Simulation summary

Formula  Symmetry  System  experimental value  Method  Remark  Result
L12 CrPd3  Pm-3m  -0.8% biaxial strain in the (001) plane  -  r2SCAN+rVV10  -  electronic DOS in a window of about ±0.4 eV centered on the Fermi energy 1.076 states/eV per atom; highest spin moment of any atom 3.516 μ_B; E(ε) − E(0) 0.964 meV per atom; ⟨σ_∥⟩ (tension positive) -1.422 GPa
C14H14N4Se6  P-1  -  -  HSE06+D3(BJ)  doubtful: it includes the strain energy of another functional's geometry  E_form 0.09 eV atom⁻¹
Ba3Sr3SnPb2Ge3  C2  -  -  DFT (r2SCAN)  -  K_0 33 GPa
Al5GaP5As  Pmm2  -  -  SevenNet-l3i5 (machine-learned potential)  -  cell volume per atom 21.2 Å³ per atom
Si2Te  Cmcm  -  -  mBEEF  -  electronic DOS in a window of about ±0.2 eV centered on the Fermi energy 0.048 states/eV per atom
NbCu2  I4/mmm  -  -  DFT-PBEsol  -  lowest zone-center optical phonon frequency (negative if imaginary) 158.1 cm-1
LiLa2FeO6  R-3  -  -  r2SCAN+rVV10  not the ground state; doubtful  m_h* (harmonic average over directions) 1.499 m₀
Hf4Co2Cu  R-3m  -  -  MACE-MPA-0 (machine-learned potential)  -  G_Hill 42.03 GPa; E_VRH 113.1 GPa; elastic constant C11 171.5 GPa; elastic constant C12 107.1 GPa; elastic constant C13 91.70 GPa; elastic constant C33 175.8 GPa
C8H4N2O2  P21/c  -  -  r2SCAN+D3(BJ)  -  calculated E_gap 3.32 eV
C20H10N2  P-1  at 4 GPa  -  TASK  -  electron band mass 2.12 m₀
W3NbSi8  Cmmm  -  -  DFT-PBEsol  -  E_form -0.48 eV atom⁻¹
RhAuCd2In2  P4/mmm  -  -  MACE-MPA-0 (machine-learned potential)  -  cell volume per atom 23.1 Å³ per atom
VCo6Ge  P4/mmm  -  -  DFT (LDA)  -  magnetic moment per atom 0.45 μB/atom
SrPbLa2CoTe2O12  R3  -  -  hybrid DFT (HSE06)  -  mass density 7.115 g cm⁻³; average distance from each atom to its closest neighbor 2.053 angstrom; lattice parameter along the a axis 5.670 angstrom; c-axis lattice parameter 27.13 angstrom; mean bond length between the Pb site and its 12 nearest neighbours 2.963 angstrom
NbV2As  Cmcm  -  -  PET-MAD-S 1.6 (machine-learned potential)  -  cell volume per atom 15.0 Å³ per atom
CsHgTlCl6  P312  +3% uniaxial strain along [11-20]  -  DFT (r2SCAN)  -  electron band mass 1.01 m₀
HgN3  P21/c  at 1.5 GPa  -  MS1  -  calculated E_g (direct) 2.752 eV
MnNi8Pt2Pd  Amm2  -  -  DFT (r2SCAN)  -  mass density 11.68 g cm⁻³; average distance from each atom to its closest neighbor 2.545 angstrom; lattice parameter along the a axis 3.633 angstrom; lattice constant b 5.162 angstrom; c-axis lattice parameter 15.48 angstrom; mean bond length between the Ni site and its 12 nearest neighbours 2.574 angstrom
Ge6SSe3Te2  P3m1  -  -  hybrid DFT (HSE06)  -  electron band mass 0.25 m₀
Y2TeS  P63/mmc  -  -  BEEF-vdW  -  electronic DOS in a window of about ±0.2 eV centered on the Fermi energy 0.296 states/eV per atom
γ-Si3N4  Fd-3m  uniaxial strain ∥ [110]: -0.8%  unstrained Si3N4 (P63/m): volume 10.39 Å³/atom (150 K, diffraction)  DFT (r2SCAN)  -  cell volume per atom 8.2 Å³ per atom
Cd5Se3Te2  R-3m  -  -  MACE-MPA-0 (machine-learned potential)  -  E_form -0.40 eV atom⁻¹
Al4NAs3  Amm2  -  -  GFN1-xTB (tight binding)  doubtful: it relaxed to a cell whose proportions differ from the given one's by over 8%  cell volume per atom 18.3 Å³ per atom
Ca2B2SiO7  P-421m  uniaxial strain ∥ [100]: +1%  -  hybrid DFT (HSE06)  -  calculated E_g (direct) 7.786 eV